tungsten(IV) selenide in P-6m2, -3% biaxial strain parallel to (0001) / rev-vdW-DF2 / V/N: 20.2 Å^3/atom; vs measured: unstrained WSe2 (P63/mmc): volume 20.26 Å³/atom (diffraction)
Ho2CN2O2 in P-3m1 / DFT-PBEsol / V/N: 13.5 Å^3/atom
C10H6As4S4 in Fmmm / HSE06+D3(BJ) / V/N: 15.9 Å^3/atom
ordered ZnSe0.8Te0.2 in Immm / vdW-DF2 / V/N: 22.6 Å^3/atom